Simulation summary

| crystal | space group | system | method | volume [A^3/atom] | experiment |
|---|---|---|---|---|---|
| Al2Ag2Co | R3m, rhombohedral | spin-unpolarized | GGA-PBEsol | 14.7 | - |
| Zn3Hg2Se2STe2 | P1, triclinic | ordered Cm structure with 46% unlike-atom pairs | SevenNet-l3i5 (machine-learned potential) | 27.8 | - |
| Sc2SSe2 | Immm, orthorhombic | - | PET-OMat-S (machine-learned potential) | 23.5 | - |
| GdCsS2 | R-3m, rhombohedral | - | r²SCAN | 29.8 | volume 29.41 Å³/atom (293 K, diffraction) |
| Ru2PbS6 | P-31m, trigonal | 4 GPa | SCAN+rVV10 | 17.8 | - |
| C6H6In2Br2Se4 | P-1, triclinic | 1 GPa | rVV10 | 17.3 | - |
| Al2NiPt | Fm-3m, cubic | - | SevenNet-0 (machine-learned potential) | 13.4 | - |
| RbCuC2 | P42/mmc | - | MACE-MPA-0 (machine-learned potential) | 23.7 | volume 25.13 Å³/atom (diffraction) |
| Al4Cr | I4/m, tetragonal | spin-unpolarized | GGA-PBEsol | 14.2 | - |
| CoErC | P42/mmc, tetragonal | uniaxial [100] strain of -1.6% | MACE-MPA-0 (machine-learned potential) | 14.5 | - |
| barium hexafluororhodate(IV) | R-3m, rhombohedral | - | r²SCAN | 14.4 | - |
| Al7P2As3Sb2 | R3m | - | r²SCAN | 23.9 | - |
| Ga2ZnV | I-4m2, tetragonal | uniaxial [001] strain of +1.2% | GGA-PBEsol | 14.2 | - |
| IrCo2 | P-3m1 | +1.6% biaxial strain in the (0001) plane | GGA-PBEsol | 12.2 | - |
| C1b MnNiSb | - | - | GGA-PBEsol | 16.4 | volume 17.35 Å³/atom (diffraction) |
| NiZr2HfSi4 | Pm, monoclinic | - | r²SCAN | 16.6 | - |
| C26H8Cl2F14N2O4 | P-1 | - | rVV10 | 11.1 | - |
| MgIn2Se2Te2 | C2 | - | SCAN | 32.2 | - |
| ordered Cd0.5Zn0.5Te | Pna21, orthorhombic | - | r²SCAN | 31.7 | - |
| AlBi2MnO6 | R3, rhombohedral | - | GGA-PBEsol | 11.6 | - |
| C2H3AgClN | P21/m | at 3 GPa | HSE06+D3 | 12.1 | - |
| bismuth(III) sulfide | P31c, trigonal | ε_biax = +0.8% in the (0001) plane | r²SCAN | 27.1 | unstrained Bi2S3 (Pnma): volume 25.36 Å³/atom (diffraction) |
| MnSrF6 | P312, trigonal | - | WC | 15.2 | - |
| CaCsP | P4/nmm, tetragonal | - | GGA-PBEsol | 33.6 | - |